Computed values

Crystal, Symmetry, Case, experiment, Method, Remark, Result
Ta2MoCo, P4/mmm, -, -, MACE-MPA-0 (machine-learned potential), -, lowest zone-centre optic mode frequency (negative when imaginary) 77.39 cm⁻¹
CsCdInP2, C2/m, "(100)-oriented surface, 6.8 Å thick film", -, r²SCAN+SOC, -, conduction band minimum below the vacuum level 2.35 eV
ZnTe, F-43m, -, volume 28.22 Å³/atom (diffraction), GGA-PBEsol, -, average volume per atom 27.9 Å^3/atom
LaPtAs, I41md, -, -, GGA-PBEsol, -, lowest zone-centre optic mode frequency (negative when imaginary) 40.12 cm⁻¹
V2O5, Fdd2, "N substituting for O (site 1 of 3), 10% N", -, r²SCAN, -, mean dopant-site bond length (CN = 2) 1.823 Å
Cu2GeS2Te, Imm2, "N substituting for S, 1 in 10", -, PET-OMAD-S (machine-learned potential), -, ΔE_sub 1.76 eV
Cu4TlIn3Te8, C2, -, -, GGA-PBEsol, -, excess enthalpy over a mechanical mixture of I-42d CuInTe2 and I-42d CuTlTe2 0.617 meV atom⁻¹
molybdenum digermanide, P6222, "(0001)-oriented surface, 9.0 Å thick film", "bulk MoGe2 (phase not stated): band gap 0 eV (metallic, no gap)", TM, -, computed band-gap energy 0.00 eV
Pd2Au2Al, I4/mmm, -, -, HSE, -, electronic DOS in a window of about ±0.4 eV centered on the Fermi energy 0.251 states/eV per atom
LaPd4Al, Cmmm, "Hf substituting for La, 1 in 6", -, rev-vdW-DF2, doubtful: it includes the strain energy of another functional's geometry, ΔE_sub 1.69 eV
BaAgP, P63/mmc, "(11-20)-oriented surface, 8.9 Å thick film", -, HSE, -, computed band-gap energy 1.09 eV
CsCl-type osmium monosilicide, -, "neutral vacancy on the silicon sublattice, supercell size: 32 atoms, chemical potential limit: Si-rich", -, TPSS, doubtful, E_form 2.15 eV
Y4NbN5, I4, -, -, r²SCAN, -, average volume per atom 13.7 Å^3/atom
Al3NP2, Imm2, "Ge substituting for N, 1 in 9", -, r²SCAN, -, a 3.643 Å; unit cell dimension b 11.00 Å; c-axis length 5.090 Å; mean dopant-site bond length (CN = 4) 2.381 Å; change in average atomic volume 2.958 %
NbAsSe5, P21/m, "sheet, 1 layer", -, r²SCAN+D3(BJ), -, formation energy from the elements -0.40 eV/atom
InAsS3, -, "neutral vacancy on the sulfur sublattice (next to 1 As and 2 In) in a sheet, cell size N_atoms = 20", -, SCAN, doubtful, conduction band minimum below the vacuum level 4.64 eV
Rh6Al2B, Fm-3m, "(111)-oriented surface, 4.5 Å thick film", -, optB88-vdW, -, electronic DOS in a window of about ±0.2 eV centered on the Fermi energy 1.360 states/eV per atom
Ca3LaAl8, R3m, -, -, MACE-MPA-0 (machine-learned potential), -, formation energy from the elements -0.38 eV/atom
double perovskite Sr2InReO6, -, "(010)-oriented surface, 11.5 Å thick film", -, GGA-PBEsol, -, maximum site-projected spin moment 1.168 Bohr magnetons
Au2Sn3, P63/mmc, "(0001)-oriented surface, 6.6 Å thick film", -, SG4, -, surface energy γ 0.65 J/m2
Nb2VCr, C2, -, -, HSE, -, electronic DOS in a window of about ±0.4 eV centered on the Fermi energy 0.664 states/eV per atom; excess enthalpy over a mechanical mixture of Immm V3Cr and Immm Nb3Cr 23.11 meV atom⁻¹
CoS2Cl2, C2/m, -, -, HSE, -, computed largest gap near E_F 1.415 eV; computed HOMO-LUMO gap 1.415 eV
antiferrodistortive strontium titanium trioxide, -, "substitutional lithium impurity at the titanium site, substitution level 1/8", -, r²SCAN+rVV10, -, ΔE_sub 10.79 eV
manganese monoselenide, P63mc, "(10-10)-oriented surface, 3.6 Å thick film", -, r²SCAN+SOC, not the ground state, maximum site-projected spin moment 4.497 Bohr magnetons; maximum absolute m_orb over all atomic sites 0.008 Bohr magnetons